First-principles data

compound & space group & case & observed & theory & remark & result \\
\hline
Hf$_2$NbCN$_2$ & Immm, orthorhombic & - & - & revPBE & - & DOS near E$_F$ (about ±0.2 eV) 0.311 states/eV per atom \\
Si-XII & - & - & Si (Fd-3m): volume = 20.02 Å³/atom (diffraction) & MACE-MPA-0 (machine-learned potential) & doubtful: this method may have relaxed the cell to another structure than the given one & V/N 18 Å³ per atom \\
zincblende InP & F-43m, cubic & - & band gap = 1.3 eV (sphalerite) & DFT (r2SCAN) & - & calculated minimum direct band gap 1.035 eV \\
Ru$_2$Ga$_3$ & P6$_3$/mmc, hexagonal & - & - & DFT (PBE) & - & V/N 16 Å³ per atom \\
blue gold (AuIn$_2$) & - & (001) biaxial strain, ε$_∥$ = +1%, ε$_⊥$ = 0 & - & rSCAN & - & DOS near E$_F$ (about ±0.2 eV) 0.336 states/eV per atom; ⟨v$_F$⟩ 11.90 10⁵ m/s \\
Sn$_3$Si$_5$ & R3m, rhombohedral & biaxially strained by +2.4% in the (0001) plane & - & DFT (LDA) & - & out-of-plane strain ε$_⊥$ for the (0001) orientation -1.091 % \\
Sb4S3Se3 & - & sheet & - & TPSS & - & calculated bandgap energy 1.1 eV \\
Co$_4$B$_3$ & C2/c, monoclinic & - & - & DFT (PBEsol) & - & magnetic moment per atom 0.1 μ_B/atom \\
CuNi3 & Pm-3m & - & - & EAM (force field) & - & V/N 11 Å³ per atom \\
CdTe & P6$_3$mc, hexagonal & - & CdTe (β, F-43m): band gap = 1.44 eV (300 K) & HSE06@PBE & - & calculated minimum direct band gap 1.516 eV \\
PtZrS$_4$ & - & two-dimensional crystal & - & r2SCAN+rVV10 & - & E$_{vac}$ − E$_{CBM}$ 4.9 eV \\
Rb$_2$AgVO$_4$ & Cmc2$_1$, orthorhombic & - & - & PBE+U & - & magnetic moment per atom 0.0 μ_B/atom \\